According to HSE06+D3, 1T-hafnium(IV) sulfide (P$\bar{3}$m1, #164) has a volume of 21.2 Å³/atom.

According to r²SCAN+U, Ba15Cu8ScO24 (P1) has a volume of 17.0 Å³/atom.

At the r²SCAN+rVV10 level, Tb$_2$TeSe$_2$ (Immm, #71) shows a volume of 32.0 Å³/atom.

According to HSE06 hybrid DFT, quartz-type gallium(III) arsenate has a volume of 14.3 Å³/atom. As measured, GaAsO4 (P3121) has a volume of 13.63 Å³/atom (293 K, diffraction).

At the r²SCAN+rVV10 level, Sb$_2$Se (P$\bar{3}$m1, #164) shows a volume of 29.0 Å³/atom.

At the r2SCAN meta-GGA level, Hf$_2$ZrP (P4$_2$/n, #86) shows a volume of 19.2 Å³/atom.

At the r2SCAN meta-GGA level, Cu$_{13}$Si$_2$ (P$\bar{1}$, #2) shows a volume of 11.6 Å³/atom.

At the r2SCAN meta-GGA level, Zr$_{11}$Os$_4$ (Fm$\bar{3}$m, #225) shows a volume of 20.4 Å³/atom.

At the r²SCAN+rVV10 level, CaCoOSe (P6$_3$mc, #186) shows a volume of 17.9 Å³/atom.

According to r²SCAN+rVV10, chalcopyrite ZnSiAs2 (I-42d) has a volume of 21.2 Å³/atom.

At the HSE06 hybrid DFT level, Na$_2$UO$_2$(BO$_3$) (Cmcm, #63) shows a volume of 12.9 Å³/atom.

According to r²SCAN+rVV10, Pt2SnSe3 (P-3m1) has a volume of 21.1 Å³/atom.

At the r²SCAN+rVV10 level, ThGe (Fm$\bar{3}$m, #225) shows a volume of 28.0 Å³/atom. As measured, it has a volume of 27.45 Å³/atom (diffraction).

According to r²SCANh, CaTi4N6 (Cmcm) has a volume of 10.5 Å³/atom.

At the r²SCAN+rVV10 level, PbZnF$_6$ (R$\bar{3}$, #148) shows a volume of 13.2 Å³/atom. As measured, it has a volume of 13.86 Å³/atom (diffraction).

At the r2SCAN meta-GGA level, Al2Te2Se (Cc) shows a volume of 30.7 Å³/atom.